DFT results

Calculations on a neutral phosphorus-site vacancy (site 2 of 3) in In6NP3As2 [Cm] (36-atom cell) with HSE06 yield a theoretical largest spacing between adjacent energy levels near the Fermi level of 0.286 eV and a theoretical gap between the highest occupied and lowest unoccupied levels of 0.000 eV. With MS1, we obtain for ScIn4AlN6 [C2] a theoretical largest spacing between adjacent energy levels near the Fermi level of 1.246 eV and a theoretical gap between the highest occupied and lowest unoccupied levels of 1.246 eV. Calculations on barium replacing strontium in Sr2H3NO6 [P-62m] (1 in 4) with PBEsol+D3(BJ) yield a theoretical largest spacing between adjacent energy levels near the Fermi level of 2.892 eV and a theoretical gap between the highest occupied and lowest unoccupied levels of 2.892 eV. Calculations on Ca6ZrSe8 [I4/mmm] with HSE06 yield a theoretical largest spacing between adjacent energy levels near the Fermi level of 2.569 eV and a theoretical gap between the highest occupied and lowest unoccupied levels of 2.569 eV. Calculations on platinum replacing tin in 4H-tin disulfide (1 in 8) with DD-r2SCANH yield a theoretical largest spacing between adjacent energy levels near the Fermi level of 2.401 eV and a theoretical gap between the highest occupied and lowest unoccupied levels of 2.401 eV. When undoped SnS2 (4-layer polytype, P63mc) is measured, the band gap is 2.22 eV (optical absorption). With HISS, we obtain for a neutral zinc-site vacancy (site 1 of 2) in MgSnZn2O4 [Cm] (32-atom cell) a theoretical largest spacing between adjacent energy levels near the Fermi level of 1.571 eV and a theoretical gap between the highest occupied and lowest unoccupied levels of 1.571 eV. Calculations on titanium replacing scandium in RbScO2 [I-42d] (1 in 8) with DD-PBE0 yield a theoretical largest spacing between adjacent energy levels near the Fermi level of 3.400 eV, a theoretical gap between the highest occupied and lowest unoccupied levels of 3.036 eV, a cell spin magnetic moment of 1 Bohr magnetons and a maximum spin magnetic moment on a single atom of 0.622 Bohr magnetons. Calculations on Te substituting for In in thortveitite-type In2Ge2O7 [C2/m] (1 in 8) with GGA-PBEsol yield a theoretical largest spacing between adjacent energy levels near the Fermi level of 1.937 eV and a theoretical gap between the highest occupied and lowest unoccupied levels of 0.000 eV. Experimentally, undoped In2Ge2O7 (C2/m) has a band gap of 4.43 eV. With HSE12, we obtain for Sb substituting for P in CuPS3 [P42/mnm] (1 in 8) a theoretical largest spacing between adjacent energy levels near the Fermi level of 2.241 eV and a theoretical gap between the highest occupied and lowest unoccupied levels of 2.241 eV. In the lab, undoped CuPS3 (P42/mnm) shows a band gap of 2.2 eV (298 K, UV-vis diffuse reflectance). Calculations on oxygen replacing fluorine (site 3 of 5) in HPb2PF10 [P-1] (5% O) with evGW@r2SCAN (remark: doubtful) yield a theoretical largest spacing between adjacent energy levels near the Fermi level of 5.929 eV. Calculations on SrSnO3 [Imma] with HISS yield a theoretical largest spacing between adjacent energy levels near the Fermi level of 4.828 eV and a theoretical gap between the highest occupied and lowest unoccupied levels of 4.828 eV. When SrSnO3 (Pnma) is measured, the band gap is 3.9 eV (powder, 295 K, UV-Vis-NIR reflectance). Calculations on chlorine replacing bromine in NaO2Br [P2_1/c] (25% Cl) with GGA-PBEsol yield a theoretical largest spacing between adjacent energy levels near the Fermi level of 1.863 eV and a theoretical gap between the highest occupied and lowest unoccupied levels of 1.863 eV. Calculations on iodine replacing sulfur (site 1 of 5) in Mg2Pb2SnS5 [R3m] (1 in 15) with optB88-vdW yield a theoretical largest spacing between adjacent energy levels near the Fermi level of 0.252 eV and a theoretical gap between the highest occupied and lowest unoccupied levels of 0.000 eV. With mBEEF, we obtain for Ba2ZnSe3 [Pnma] a theoretical largest spacing between adjacent energy levels near the Fermi level of 2.400 eV and a theoretical gap between the highest occupied and lowest unoccupied levels of 2.400 eV. With evGW0@r2SCAN, we obtain for a neutral chromium-site vacancy in RbCrC2O6 [R-3] (40-atom cell) a theoretical largest spacing between adjacent energy levels near the Fermi level of 2.343 eV. With HSE06+D3(BJ), we obtain for tellurium replacing iodine in NaH2I [P2_1/m] (1 in 8) a theoretical largest spacing between adjacent energy levels near the Fermi level of 3.347 eV, a theoretical gap between the highest occupied and lowest unoccupied levels of 1.178 eV, a cell spin magnetic moment of 1 Bohr magnetons and a maximum spin magnetic moment on a single atom of 0.566 Bohr magnetons. With HISS, we obtain for beryllium replacing silicon (4-fold site) in BaSi4O9 [P-6c2] (1 in 8) a theoretical largest spacing between adjacent energy levels near the Fermi level of 3.162 eV, a theoretical gap between the highest occupied and lowest unoccupied levels of 2.970 eV, a cell spin magnetic moment of 2 Bohr magnetons and a maximum spin magnetic moment on a single atom of 0.748 Bohr magnetons. With HISS, we obtain for Li3MoO3F3 [R3] a theoretical largest spacing between adjacent energy levels near the Fermi level of 6.352 eV and a theoretical gap between the highest occupied and lowest unoccupied levels of 6.352 eV. Calculations on Ga substituting for P (site 3 of 4) in β-ZnP2 [P21/c] (1 in 16) with v2-sregTM yield a theoretical largest spacing between adjacent energy levels near the Fermi level of 0.403 eV and a theoretical gap between the highest occupied and lowest unoccupied levels of 0.403 eV. Experiment gives undoped ZnP2 (P21/c) a band gap of 1.6 eV (a direct gap, at an unstated temperature, from exciton absorption spectra). With mTASK, we obtain for lithium tetracyanoborate (LiBC4N4) [P-43m] a theoretical largest spacing between adjacent energy levels near the Fermi level of 8.064 eV and a theoretical gap between the highest occupied and lowest unoccupied levels of 8.064 eV. With HSE06, we obtain for TlTaF6 [Fm-3m] a theoretical largest spacing between adjacent energy levels near the Fermi level of 6.248 eV and a theoretical gap between the highest occupied and lowest unoccupied levels of 6.248 eV. Calculations on a neutral Te interstitial in Cd4SSe2Te [Amm2] (32-atom cell) with r2SCANh yield a theoretical largest spacing between adjacent energy levels near the Fermi level of 0.676 eV and a theoretical gap between the highest occupied and lowest unoccupied levels of 0.676 eV. With LDA, we obtain for Ag substituting for Si (site 1 of 2) in 4H-SiC [P63mc] (25% Ag) a theoretical largest spacing between adjacent energy levels near the Fermi level of 0.418 eV and a theoretical gap between the highest occupied and lowest unoccupied levels of 0.000 eV. As measured, undoped SiC (4H, P63mc) has a band gap of 3.27 eV (indirect, exciton gap). Calculations on manganese replacing tin in strontium orthostannate (Sr2SnO4) [Cmce] (1 in 4) with r2SCAN+rVV10 yield a theoretical largest spacing between adjacent energy levels near the Fermi level of 2.730 eV and a theoretical gap between the highest occupied and lowest unoccupied levels of 2.730 eV. In the lab, undoped Sr2SnO4 (Cmce) shows an optical gap of 4.6 eV (roughly, at an unstated temperature, by optical absorption).